Calculated properties

foordite SnNb2O6, on the r2SCAN structure by G₀W₀@r2SCAN => calculated band gap 3.07 eV [experimental value: band gap = 2.4 eV]
half-Heusler ZrCoSb (F-43m) by HSE06+D3 => volume 17.5 Å³ per atom
AuIn2 (Fm-3m) by revPBE => longitudinal speed of sound 2.77 km/s, transverse speed of sound 1.37 km/s, Debye temperature 155 K [experimental value: Debye temperature = 187 K (CaF2 type, calorimetric, extrapolated to 0 K)]
marcasite-type FeSe2 (Pnnm) by MS2 => volume 16.4 Å³ per atom [experimental value: volume = 16.52 Å³/atom (198 K, diffraction)]
rhombohedral Tl3AsSe3 (R3m) by vdW-DF2 => calculated least direct gap 0.98 eV [experimental value: band gap = 1.3 eV]
monoclinic Hg3Se2Br2 (C2/m) by r2SCAN meta-GGA => volume 30.2 Å³ per atom [experimental value: volume = 28.79 Å³/atom (diffraction)]
orthorhombic Cr2SiO4 (Fddd) by PBE+U => spin moment of Cr 3.04 μB
KSbSe2 (P-1), on the r2SCAN+rVV10 structure by HSE06 hybrid DFT => calculated least direct gap 2.13 eV